Simulation summary

rhombohedral Ba₂PtCu (R3m) (-2.25% (0001) biaxial strain, out-of-plane dimension fixed) was studied in HISS, where its calculated bandgap energy equals 0.00 eV.

Within HSE06, MgIn2SeSTe2 (P1) (P1 order with 67% unlike pairs) is found to have a calculated bandgap energy of 1.94 eV.

Within LDA, tetragonal LiNbIrAl (P-42m) (biaxially strained by -1.6% in the (100) plane) is found to have a calculated bandgap energy of 0.00 eV.

Experiment gives KInSe2 (C2/c) an optical gap of 2.71 eV (at an unstated temperature, from a Tauc plot of absorption, on a film). Within vdW-DF3-opt1, tetragonal KInSe₂ (I-42d) (remark: doubtful: it relaxed to a cell whose proportions differ from the given one's by over 8%) is found to have a calculated bandgap energy of 1.18 eV.